Simulation summary

When MnP-type NiSi (-2% uniaxial strain along [100]) is calculated with HSE06, the D(E) averaged from about 0.2 eV below to about 0.2 eV above E$_F$ is 0.195 states/eV per atom, the energy difference ΔE with respect to the unstrained lattice is 1.910 meV per atom and the uniaxial stress (+ tensile, − compressive) is -2.487 GPa.

When cubic La$_3$RuSb [#221] is calculated with optB88-vdW (remark: without LO-TO splitting), the top zone-centre optical mode is 135 cm⁻¹.

When BaNiO2 [Cmcm] is calculated with rigid-ion Morse (force field) (remark: doubtful: it relaxed to a cell whose proportions differ from the given one's by over 8%), the lowest optical phonon frequency at Γ (imaginary shown as negative) is 52.64 cm⁻¹.

We ran r²SCAN on K2Ba2GaBO6 [Cm] and found that its atomic volume is 16.9 Å³/atom.

We ran r²SCAN on trigonal Ga$_2$AlN$_2$As [#156] (on the lattice of Ga2AlN2P) and found that its lowest optical phonon frequency at Γ (imaginary shown as negative) is 71.25 cm⁻¹.

When tetragonal ScNb$_2$Ru$_3$ [#123] is calculated with PET-OMat-S (machine-learned potential), the atomic volume is 16.3 Å³/atom.

When MnCu [P4/mmm] is calculated with HISS, the net magnetization is 0.00 μ_B/atom.

In the lab, unstrained CoSi (P213) shows a highest zone-centre phonon of 420 cm⁻¹ (single crystal, infrared reflectivity). When B2 CoSi (-2.25% biaxial strain in the (001) plane) is calculated with r²SCAN (remark: without LO-TO splitting), the top zone-centre optical mode is 307 cm⁻¹.

We ran SCAN on monoclinic Al$_4$B$_2$N$_4$AsP [#8] and found that its calculated minimum direct band gap is 1.448 eV.

We ran B1WC on GaAl4As3Sb2 [R3m] and found that its calculated minimum direct band gap is 1.297 eV.

We ran HSE06 on orthorhombic BaSr [#59] and found that its calculated band-gap energy is 0.00 eV.

When rhombohedral Ga$_2$Al$_2$BP$_5$ [#160] (+1.5% biaxial strain in the (10-10) plane) is calculated with GGA-PBEsol, the atomic volume is 18.9 Å³/atom.